Within optB88-vdW, Mo₄Te₅S₃ (Cm) (remark: doubtful: it includes the strain energy of another functional's geometry) is found to have a formation energy of -0.49 eV per atom.
Within HSE06, B₈P₆SbAs (Amm2) (uniaxial [001] strain of -2.4%) is found to have a mean electron effective mass of 0.29 electron masses.
SnInAg (F-43m) was studied in PBEsol+SOC, where its density of states within about 0.2 eV of the Fermi level equals 0.364 states/eV per atom and its mean Fermi velocity equals 9.065 10⁵ m/s.
Within PBEsol+DMFT, AlFeO₄ (P2₁/c) (in the RuAlO₄ lattice) is found to have a largest lasting moment of a d shell in the paramagnet of 2.958 μB and a largest instantaneous moment of a d shell of 3.212 μB.
Within SG4, AuCu (Pm-3m) (+2.4% biaxial strain in the (001) plane) is found to have a volume of 14.2 Å³ per atom. As measured, unstrained AuCu (P4/mmm) has a volume of 14.39 Å³/atom (diffraction).
Within PBEsol, Mn2Ni5Co (P3m1) is found to have a density of states within about 0.2 eV of the Fermi level of 1.546 states/eV per atom, a spin polarisation near the Fermi level of -19.55 % and a largest spin moment on one atom of 1.037 μB.
CdClI (P2₁/m) (uniaxial [001] strain of +2.4%) was studied in HSE12, where its calculated band gap equals 3.67 eV.
Cr₂B₃ (Cmcm) was studied in LDA+SOC, where its density of states within about 0.2 eV of the Fermi level equals 0.643 states/eV per atom.
Within PBEsol, CuGdSTe (R-3m) is found to have a density of 6.848 g/cm³, a mean distance to the nearest neighbour of 2.643 Å, a lattice constant a of 4.378 Å, a lattice constant c of 33.35 Å and a mean distance from the Gd site to its 4 nearest neighbours of 2.699 Å.
Within r2SCAN, ZnS (P6₃mc) (+2.4% strain along [11-20], no Poisson relaxation) is found to have a mean distance to the nearest neighbour of 2.346 Å, a shortest distance from S to its first shell of neighbours of 2.345 Å and a longest distance from S to its first shell of neighbours of 2.359 Å.
WCrF₆ (R-3) was studied in PET-OMat-S (machine-learned potential) (remark: without LO-TO splitting), where its highest zone-center phonon frequency equals 572 cm⁻¹.
MoNb₄Ge₃ (I4/mcm) was studied in PET-MAD-S 1.6 (machine-learned potential), where its formation energy equals -0.50 eV per atom.
Ni₂Ge (P-62m) (-1% (0001) biaxial strain) was studied in r2SCAN, where its lattice constant a equals 6.415 Å, its lattice constant c equals 2.951 Å, its density equals 9.001 g/cm³, its mean distance to the nearest neighbour equals 2.358 Å, its shortest distance from Ge to its first shell of neighbours equals 2.316 Å and its longest distance from Ge to its first shell of neighbours equals 2.491 Å.
Within PBEsol, Cu₄Si (I4/m) is found to have a lowest optical phonon at the zone centre (negative if imaginary) of 132.2 cm⁻¹.
NaBrF₂ (R-3m) (-1.2% (0001) biaxial strain) was studied in DD-RSH-CAM, where its calculated smallest direct gap equals 5.967 eV and its median energy of the optical transitions equals 14.52 eV.
Ni₃CoSiGe (P3m1) was studied in MS2, where its density of states within about 0.2 eV of the Fermi level equals 0.569 states/eV per atom.